Calculated properties

ordered Cs0.75K0.25Te (space group Immm, No. 71) by HSE06 → theoretical smallest valence-to-conduction band separation at the same k-point 1.41 eV, theoretical band gap including spin-orbit coupling 1.07 eV, theoretical minimum direct band gap with spin-orbit coupling 1.35 eV
Ba3MnTi2O9 (space group P63mc, No. 186) by r²SCAN+U → theoretical smallest valence-to-conduction band separation at the same k-point 2.62 eV
C32H34N4O6 (space group P-1, No. 2) by HSE06 → theoretical smallest valence-to-conduction band separation at the same k-point 2.61 eV, theoretical band gap including spin-orbit coupling 2.57 eV
Ti3BrCl7 (space group P1, No. 1) by HSE06 → theoretical smallest valence-to-conduction band separation at the same k-point 1.55 eV
GaPO4 (space group Cc, No. 9) by HSE06 → theoretical smallest valence-to-conduction band separation at the same k-point 6.75 eV, theoretical band gap including spin-orbit coupling 6.57 eV [measured: GaPO4 (P3121): band gap = 7.1 eV]
RbLiLa2S4 (space group Cmcm) by HSE06 → theoretical smallest valence-to-conduction band separation at the same k-point 2.87 eV, theoretical band gap including spin-orbit coupling 2.83 eV
Mg3Fe3(AsO4)4 (space group P21/c, No. 14) by HSE06 → theoretical smallest valence-to-conduction band separation at the same k-point 2.81 eV
CsPbCl5 (space group Immm, No. 71) by HSE06 → theoretical smallest valence-to-conduction band separation at the same k-point 2.31 eV, theoretical band gap including spin-orbit coupling 2.24 eV, theoretical minimum direct band gap with spin-orbit coupling 2.34 eV
Rb2TbGaSi4O12 (space group C2/c, No. 15) by r2SCAN (remark: 4f levels left out) → theoretical smallest valence-to-conduction band separation at the same k-point 4.86 eV
Tl2Zn3RuF12 (space group R-3m, No. 166) by HSE06 → theoretical smallest valence-to-conduction band separation at the same k-point 2.60 eV
Mg2PtIrO8 (space group Cmmm, No. 65) by HSE06 → theoretical smallest valence-to-conduction band separation at the same k-point 0.35 eV
ordered PbI1.5Br0.5 (space group P63mc, No. 186) by r²SCAN+rVV10 → theoretical smallest valence-to-conduction band separation at the same k-point 2.57 eV, theoretical band gap including spin-orbit coupling 1.80 eV
B3 BeS by GW (G0W0 from r²SCAN) → theoretical smallest valence-to-conduction band separation at the same k-point 7.61 eV, renormalisation factor Z at the valence-band maximum 0.80, quasiparticle residue at the bottom of the conduction band 0.83
CsLaTe2 (space group P63/mmc, No. 194) by HSE06 → theoretical smallest valence-to-conduction band separation at the same k-point 2.73 eV, theoretical band gap including spin-orbit coupling 1.97 eV, theoretical minimum direct band gap with spin-orbit coupling 2.49 eV
Sr4SCl6 (space group P42/nmc) by HSE06 → theoretical smallest valence-to-conduction band separation at the same k-point 5.21 eV, theoretical band gap including spin-orbit coupling 5.21 eV
Na3Cr3SnS8 (space group R-3m, No. 166) by r2SCAN → theoretical smallest valence-to-conduction band separation at the same k-point 1.60 eV, theoretical band gap including spin-orbit coupling 1.58 eV